When TiVFe2 (space group P4/mmm) (+3.6% [001] uniaxial strain, lateral dimensions fixed) is calculated with MACE-MPA-0 (machine-learned potential), the E_strain is 12.94 meV per atom and the uniaxial normal stress (compression negative) is 9.046 GPa.
We ran HSE06@PBE on NaLiY2Te4 (space group Cm) and found that its calculated band-gap energy is 1.6 eV.
When NbCrMo (space group P3m1) (lattice parameters set to NbWMo values) is calculated with DFT (PBEsol), the avg. NN distance rNN is 2.744 Å and the mean distance between the chromium site and the 8 closest atoms is 2.751 Å.
When CoFe (space group Cmmm) (-2% biaxial strain in the (001) plane) is calculated with DFT (PBEsol), the distance from Co to its farthest first-shell neighbor is 2.427 Å and the strain perpendicular to the (001) plane is 1.422 %.
We ran hybrid DFT (HSE06) on Li2Ta4O11 (space group R-3c) and found that its calculated band-gap energy is 4.9 eV.
When Sc2YAlO6 (space group R3) is calculated with PBE0, the calculated lowest direct band-gap energy E_dir is 7.116 eV.
When corundum-type Ti2O3 (space group R-3c) (+2% biaxial strain in the (0001) plane) is calculated with DFT (PBEsol), the strain perpendicular to the (0001) plane is -2.086 %.
When CsRbI2 (space group P-3m1) (lattice parameters set to CsRbBr2 values) is calculated with MACE-MPA-0 (machine-learned potential) (remark: without LO-TO splitting), the highest optical phonon frequency at Γ is 95 cm^-1.
When Ga2PAs (space group P-4m2) (lattice parameters set to In2PAs values) is calculated with DFT (PBE) (remark: doubtful: the k-mesh, or the interpolation on it, may be too coarse), the Hill shear modulus is 28.17 GPa, the Hill-averaged Young's modulus is 55.17 GPa, the c11 is 57.13 GPa, the c12 is -4.68 GPa, the c13 is 0.39 GPa and the c33 is 52.38 GPa.
When WO3 (space group Pm-3m) is calculated with DFT (PBE), the heat of formation is -2.1 eV/atom. In experiments on it, the formation enthalpy is -843 kJ/mol (ReO3 type).
We ran DFT (PBE) on GaP (space group R-3m) and found that its longitudinal wave speed cL in a polycrystal is 5.845 km/s, its transverse elastic wave velocity in the polycrystal is 3.543 km/s and its Debye temperature (elastic) is 422.6 K. As measured, GaP (F-43m) has a longitudinal speed of sound of 6.32 km/s (298 K) and a transverse speed of sound of 3.75 km/s. As measured, GaP (zincblende, F-43m) has a Debye temperature of 450 K (0 K).
We ran MACE-MPA-0 (machine-learned potential) on layered hexagonal AlN (initial symmetry P63/mmc) and found that its K0 is 223 GPa. Experimentally, AlN (wurtzite, P63mc) has a bulk modulus of 207.9 GPa.
We ran SevenNet-0 (machine-learned potential) on hexagonal Gd2O3 (space group P-3m1) (-1.5% [1-100] uniaxial strain) (remark: without LO-TO splitting) and found that its highest optical phonon frequency at Γ is 455 cm^-1. Measurements on unstrained Gd2O3 (Ia-3) find a highest zone-centre phonon of 569 cm⁻¹ (powder, Raman).
We ran DFT (PBEsol) on Ge7Si5 (space group Cm) and found that its minimum first-shell distance around Ge is 2.395 Å and its distance from Ge to its farthest first-shell neighbor is 2.466 Å.
We ran DFT (PBEsol) on L12 Fe3Al and found that its heat of formation is -0.2 eV/atom. Experimentally, Fe3Al (Fm-3m) has a formation enthalpy of -78 kJ/mol, or -0.202 eV/atom (assessed experimental data).
When TiGeSi (space group F222) is calculated with DFT (r2SCAN), the a-axis lattice constant is 4.907 Å, the length of lattice vector b is 8.436 Å, the cell parameter along the c axis is 8.635 Å, the calculated density is 5.522 g/cm³ and the avg. NN distance rNN is 2.578 Å.
When KMgP (space group P4/nmm) is calculated with GW (G0W0@LDA), the calculated band-gap energy is 2.6 eV.
When In4SbAs2P (space group P-42m) (biaxially strained by -1% in the (110) plane) is calculated with GFN1-xTB (tight binding), the E_strain is -8.274 meV per atom and the avg. in-plane stress (+ = tension) is 1.794 GPa.
We ran DFT (PBE) on a sheet of HfZrSe4 and found that its calculated lowest direct band-gap energy E_dir is 0.547 eV.
We ran rev-vdW-DF2 on ScGe2SbTe5 (space group P3m1) (+1% biaxial strain in the (0001) plane) and found that its cell volume per atom is 30 A^3/atom.
We ran PET-MAD-S 1.6 (machine-learned potential) on TaNbP2 (space group Imm2) (biaxially strained by -2% in the (010) plane) and found that its E_strain is 12.68 meV per atom and its avg. in-plane stress (+ = tension) is -6.504 GPa.
When Al3P2As (space group Imm2) is calculated with DFT (PBE) (remark: without LO-TO splitting), the highest optical phonon frequency at Γ is 425 cm^-1.
We ran DFT (PBEsol) on Sr2Hf2SiCl5 (space group Immm) (+1% biaxial strain parallel to (010), zero out-of-plane strain) and found that its E_strain is 0.830 meV per atom and its avg. in-plane stress (+ = tension) is 0.984 GPa.
We ran DFT (PBE) on Ba3SrNb2O9 (space group P-3m1) (+3% biaxial strain in the (0001) plane) and found that its cell volume per atom is 17 A^3/atom. In experiments on unstrained Ba3SrNb2O9 (P63/mmc), the volume is 16.33 Å³/atom (diffraction).
We ran DFT (r2SCAN) on Li2CrO4 (space group Cmcm) and found that its lowest Γ-point phonon frequency excluding acoustic modes (imaginary reported as negative) is 97.55 cm^-1.
We ran DFT (PBE) on Fe6CoPt (space group P4/mmm) (-3% [110] uniaxial strain, lateral dimensions fixed) and found that its net magnetization is 2.3 μB/atom.
We ran DFT (PBE) on PbSi3C2Ge2 (space group Cmm2) (at 5 GPa) and found that its N(E) within ~0.2 eV of EF is 0.241 states/eV per atom.
We ran DFT (r2SCAN) on WMoN2 (space group P-3m1) (biaxially strained by -1% in the (0001) plane) and found that its N(E) within ~0.2 eV of EF is 0.431 states/eV per atom and its average electron speed at the Fermi level is 7.534 10⁵ m/s.
When TiVI6 (space group P-31m) (+0.5% uniaxial strain along [0001]) is calculated with DFT (LDA), the N(E) within ~0.2 eV of EF is 0.742 states/eV per atom, the electron spin polarization in an energy window around EF is 66.00 % and the maximum site-projected spin moment is 1.997 μB.
We ran DFT (PBE) on K2AuNbO4 (space group P-6m2) (remark: doubtful: the k-mesh, or the interpolation on it, may be too coarse) and found that its N(E) within ~0.2 eV of EF is 0.162 states/eV per atom.
When AgAlCl4 (space group P-42c) is calculated with DFT (PBEsol), the calculated density is 2.655 g/cm³, the avg. NN distance rNN is 2.219 Å, the a-axis lattice constant is 5.798 Å, the cell parameter along the c axis is 10.29 Å and the mean distance between the silver site and the 4 closest atoms is 2.541 Å.
When Cd5S2Se2Te (space group I4mm) is calculated with PET-MAD-S 1.6 (machine-learned potential) (remark: without LO-TO splitting), the highest optical phonon frequency at Γ is 262 cm^-1.